compound; symmetry; case; functional; remark; result; experimental value
AlCd2AgTe4; #121; at p = 1.5 GPa; DFT (LDA); -; atomic volume 30.4 Å3/atom; -
Al2GeSe; #122; -; PET-OMAD-S (machine-learned potential); -; bulk elastic modulus 58 GPa; -
gahnite (Al2ZnO4); -; (001) plane strained biaxially by -0.5%; hybrid DFT (HSE06); -; calculated E_g (direct) 6.020 eV; -
GaLuRb2Br3Cl3; #1; -; PET-OMAD-S (machine-learned potential); -; highest Γ-point phonon frequency of the simulation cell 235.5 cm⁻¹; -
hexagonal Gd2O3; #164; +3.38% shear deformation between [1-100] and [0001]; hybrid DFT (HSE06); doubtful: the k-points may have missed a band edge, or a crossing of bands; calculated E_gap 5.46 eV; unstrained Gd2O3 (bixbyite, Ia-3): band gap = 5.3 eV
SrRu2O6; P-31m; -; MACE-MPA-0 (machine-learned potential); -; atomic volume 14.6 Å3/atom; -
BeMgZn2S4; P-42m; -0.5% biaxial strain in the (100) plane; DFT (r2SCAN); -; static dielectric constant 7.8; -
Zn2AuTi; #225; -; vdW-DF-cx; -; "density of states N(E) averaged over approximately E_F ± 0.2 eV 0.751 states/eV per atom; average Fermi velocity 2.727 10⁵ m/s"; -
AuF; I4/mmm; -; rVV10; -; "density of states N(E) averaged over approximately E_F ± 0.2 eV 1.100 states/eV per atom; average Fermi velocity 1.744 10⁵ m/s"; -
Rh3NiRu4P4; #215; -; HSEsol; -; "longitudinal sound velocity v_l (polycrystalline) 6.290 km/s; transverse sound velocity v_t of the polycrystalline aggregate 2.695 km/s; Debye temperature (elastic) 383.8 K"; -
H2CdO2; Cm; +1% biaxial strain in the (001) plane; hybrid DFT (HSE06); -; calculated E_g (direct) 3.541 eV; -
WMo3O12; #8; (001) plane strained biaxially by +1.2%; DFT (r2SCAN); -; calculated E_g (direct) 1.814 eV; -
CaNaAt3; #194; at p = 1 GPa; DFT (r2SCAN); -; atomic volume 45.0 Å3/atom; -
In4Ba3O9; #148; -; rVV10; -; calculated E_gap 1.60 eV; -
SnMg2GeSe6; #146; -; hybrid DFT (HSE06); -; formation energy from the elements -0.64 eV atom⁻¹; -
CoHf2; #140; -; DFT (r2SCAN); doubtful; atomic volume 17.8 Å3/atom; -
AgSrO2; #123; uniaxially strained by +0.8% along [001]; BEEF-vdW; without LO-TO splitting; highest phonon wavenumber at q = 0 (without LO–TO splitting) 513 cm⁻¹; -
FeCaOSe; #4; -; DFT (PBEsol); doubtful: differences from other cells or methods may come from unequal k-meshes, smearings or other settings; maximum site-projected spin moment 2.812 μB; FeCaOSe (Cmc21): ordered moment = 3.52 μB (for Fe, 5 K, powder neutron diffraction)
PdSbSe; #31; -; DFT (PBEsol); -; "longitudinal sound velocity v_l (polycrystalline) 4.216 km/s; transverse sound velocity v_t of the polycrystalline aggregate 1.931 km/s; Debye temperature (elastic) 231.8 K"; -
CaSr2; #139; -; OFR2; doubtful: the average over energy may be far from the value at the Fermi level itself, and can even change the other way; density of states N(E) averaged over approximately E_F ± 0.2 eV 1.231 states/eV per atom; -
orthorhombic ZnGeN2; #33; uniaxially strained by -1% along [100]; hybrid DFT (HSE06); -; calculated E_gap 3.25 eV; unstrained ZnGeN2 (Pna21): band gap = 3.3 eV (approximate value)
Ga4InP3As2; #160; +1.5% strain along [11-20], no Poisson relaxation; DFT (PBEsol); without LO-TO splitting; highest phonon wavenumber at q = 0 (without LO–TO splitting) 368 cm⁻¹; -
TaBi2NaO6; #146; (10-10) plane strained biaxially by -1.5%; HSEsol; -; calculated E_gap 4.09 eV; -
Mg3Cd3S4Te2; #156; -; DFT (PBEsol); -; atomic volume 26.7 Å3/atom; -
CuK4CsO2S; #123; -; DFT (PBEsol); without LO-TO splitting; highest phonon wavenumber at q = 0 (without LO–TO splitting) 633 cm⁻¹; -
InAlY2Cl8; #2; -; DSH; -; calculated E_gap 4.24 eV; -
CdSbI; P21/m; -; rVV10; "doubtful: differences from other cells or methods may come from unequal k-meshes, smearings or other settings; without LO-TO splitting"; highest phonon wavenumber at q = 0 (without LO–TO splitting) 173 cm⁻¹; -
PtCo2Ni; #123; -; r2SCAN+rVV10; -; "density of states N(E) averaged over approximately E_F ± 0.2 eV 0.724 states/eV per atom; average Fermi velocity 4.224 10⁵ m/s; spin polarisation in the vicinity of the Fermi level -62.70 %; maximum site-projected spin moment 2.056 μB"; -
Cs3PS3; #160; uniaxially strained by +1.5% along [1-100]; DFT (r2SCAN); -; static dielectric constant 9.0; -
Cs2SeN2; #166; -; BEEF-vdW; -; Debye temperature (elastic) 142.9 K; -
GaCa3AsO3; #194; -; DFT (r2SCAN); -; atomic volume 20.2 Å3/atom; -
BaVF6; R-3m; -; MACE-MPA-0 (machine-learned potential); doubtful: the cell is unstable against strain in DFT; "modulus of rigidity (Hill average) 17.35 GPa; Young's modulus (Voigt–Reuss–Hill average) 45.97 GPa; second-order elastic constant C11 69.94 GPa; second-order elastic constant C12 40.88 GPa; second-order elastic constant C13 23.05 GPa; second-order elastic constant C33 79.03 GPa"; -